DFT results

| Compound | Symmetry | System | Method | Result | experiment |
|---|---|---|---|---|---|
| Y2O2(O2) | C2/m | - | HSE06 | κL along a at 300 K (HSE06, BTE) 17.56 W/m-K; κph,b (300 K, HSE06 BTE) 17.82 W/m-K; lattice thermal conductivity along the c axis at 300 K (BTE, HSE06) 15.25 W/m-K; mean free path above which phonons carry half of the heat at 300 K (Boltzmann transport, HSE06) 43.2 nm; mean phonon thermal conductivity κph at 300 K for isotopically pure material (Boltzmann transport, HSE06) 16.94 W/m-K; 4ph share of the total scattering rate of heat-carrying phonons at 300 K (HSE06 phonon BTE) 3.3 % | - |
| ordered In0.75Ga0.25P | I-42m | - | HSE06 | calculated lowest direct bandgap 1.62 eV; calculated Eg^SOC 1.58 eV; ρ 4.61 g cm⁻³; energy above the lowest-energy combination of other phases 12 meV atom⁻¹ | In0.75Ga0.25P (P63mc): band gap = 1.6 eV (nanostructure, 10 K, photoluminescence assigned to band-to-band emission) |
| ZnAlAsS | R3m | - | HSE06 | calculated lowest direct bandgap 2.22 eV; calculated Eg^SOC 2.12 eV; ρ 3.85 g cm⁻³; energy above the lowest-energy combination of other phases 2 meV atom⁻¹ | - |
| Pt2ZrO4 | I41/a | - | r²SCAN | K0 233 GPa | - |
| arsenic(III) telluride (As2Te3) | P21/c | temperature: 300, bands: hse06, carriers: holes, doping: 19 | strained cells' stresses (r²SCAN+rVV10) | input longitudinal modulus for the AMSET calculation 31 GPa | - |
| Cs8Rb2Hf5O2F30 | P-1 | - | HSE06 | calculated energy band gap 5.8 eV | - |
| InGaO3 II | - | gap: HSE06, wavelength: 589, thickness: 500 | r²SCAN with independent particles and HSE06's gap, at 589 nm | refractive index at 589 nm (for photon energies below the direct gap) 1.98; birefringence Δn at 589 nm for a photon energy below the direct gap 0.013 | - |
| LiCu2Al | Fm-3m | - | r²SCAN | heat of formation -0.2 eV/atom | - |
| Y4Al2O | I4/mmm | - | r²SCAN | r2SCAN resistivity of a square wire of width 8 nm at 300 K, including any spin-orbit correction 146.3 μΩ cm; Drude scattering time τ at 300 K 17.0 fs; phonon-limited resistivity at 77 K from the Ziman formula (r2SCAN, including any spin-orbit correction) 20.05 μΩ cm; r2SCAN plasma frequency 1.60 eV; d ln ρe-ph/dT at T = 300 K (r2SCAN, SOC-corrected where applicable) 0.358 % per K; ratio of worst-direction to best-direction resistivity in r2SCAN, after any SOC correction 1.54 | - |
| BWO (Bi2WO6) | Pbcn | - | r²SCAN, without spin-orbit coupling, averaged at 300 K, over all directions | average hole effective mass 3.60 m0 | - |
| SrMo4O8 | P-1 | - | HSE06 | calculated energy band gap 1.0 eV | - |
| tetragonal platinum monosulfide | - | temperature: 300, mass of: S, mass: 20.0 | Boltzmann equation in r²SCAN, with S's mass set to 20 | share of κ_lat due to interband phonon tunnelling at 300 K (r2SCAN, Boltzmann equation, mass substitution on one element) 0.19 %; four-phonon contribution to the total scattering rate of heat-carrying phonons at 300 K with one element's mass modified (BTE, r2SCAN) 7.6 %; phonon MFP at 50% κL accumulation at 300 K from the r2SCAN BTE with the atomic mass of one element modified 183.8 nm; lattice thermal conductivity along the a axis at 300 K from the Boltzmann transport equation in r2SCAN with the atomic mass of one element changed 72.41 W/m-K; phonon thermal conductivity along the b axis at T = 300 K from r²SCAN Boltzmann transport calculations with the mass of one atomic species modified 72.41 W/m-K; c-axis lattice thermal conductivity at 300 K from the Boltzmann transport equation in r2SCAN with the atomic mass of one element altered 69.05 W/m-K | - |